Calculated properties

Q: What does r2SCAN give for ordered Ga₀.₅Al₀.₅P (I-42d, no. 122)?
A: The volume is 20.4 Å³/atom.

Q: What does r2SCAN give for W₁₁ReAlSi₂₃Bi₄ (I4/mmm, no. 139)?
A: The volume is 15.5 Å³/atom.

Task: estimate the r2SCAN result for ScMo2 (P63/mmc).
Answer: volume 18.1 Å³/atom

Task: estimate the r2SCAN result for Pt₃Na₂Sb (P6₃/mmc, no. 194).
Answer: volume 18.8 Å³/atom

Q: What does r2SCAN give for IrZr₆Sc₂ (R-3, no. 148)?
A: The volume is 22.2 Å³/atom.

Q: What does r2SCAN give for BeSi₂B₂ (I-42d, no. 122)?
A: The volume is 10.6 Å³/atom.

Q: What does r2SCAN+rVV10 give for OsTeSe (P213)?
A: The volume is 19.8 Å³/atom.

Task: estimate the rev-vdW-DF2 result for cubic indium monoarsenide (F-43m, no. 216).
Answer: volume 29.0 Å³/atom
In experiments on it, the volume is 27.79 Å³/atom (diffraction).

Q: What does r2SCAN+rVV10 give for Cd₄AsPI₂ (Pc, no. 7)?
A: The volume is 32.4 Å³/atom.

Q: What does r2SCAN+rVV10 give for Li2ZnIn4Se4S2 (P-3m1)?
A: The volume is 24.7 Å³/atom.

Task: estimate the HSEsol result for SnYNaS₄ (P2/c, no. 13).
Answer: volume 24.5 Å³/atom

Task: estimate the r2SCAN result for PtOsP₄ (P2₁, no. 4).
Answer: volume 15.6 Å³/atom

Task: estimate the HSE06 result for InZn₃AsSe₃ (Pmm2, no. 25).
Answer: volume 24.6 Å³/atom

Task: estimate the HSEsol result for magnesium indate (MgIn₂O₄) (P4₁22, no. 91).
Answer: volume 12.2 Å³/atom

Q: What does PBEsol give for Ba₂NaC₆S₂ (P-3m1, no. 164)?
A: The volume is 17.7 Å³/atom.

Q: What does r2SCAN give for Ta₅Hf₄C₆ (Cm, no. 8)?
A: The volume is 13.5 Å³/atom.